With HSE, we obtain for monoclinic Ag2BiAsO6 [#5] (uniaxial [100] strain of -1.2%) an atomic volume of 14 Å^3/atom.
With GGA-PBEsol, we obtain for Nb2MoCo [P4/mmm] (+3.6% uniaxial strain along [001]) an atomic volume of 15 Å^3/atom.
With LDA, we obtain for triclinic TlHSe [#2] (remark: doubtful: it relaxed to a cell whose proportions differ from the given one's by over 8%) an atomic volume of 23 Å^3/atom.
With rVV10, we obtain for trigonal HfZrS3Te [#156] an atomic volume of 25 Å^3/atom.
Calculations on NaAlMo2O8 [P-3m1] with r²SCAN yield an atomic volume of 14 Å^3/atom. Measurements on NaAlMo2O8 (C2/c) find a volume of 14.07 Å³/atom (diffraction).
With GGA-PBEsol, we obtain for CdHgMn2Te4 [P3m1] (remark: not the ground state) an atomic volume of 32 Å^3/atom.
Calculations on rhombohedral Sr2BN2H [#166] with GGA-PBEsol yield an atomic volume of 18 Å^3/atom.
With r²SCAN, we obtain for orthorhombic TiV2Mo9 [#71] an atomic volume of 15 Å^3/atom.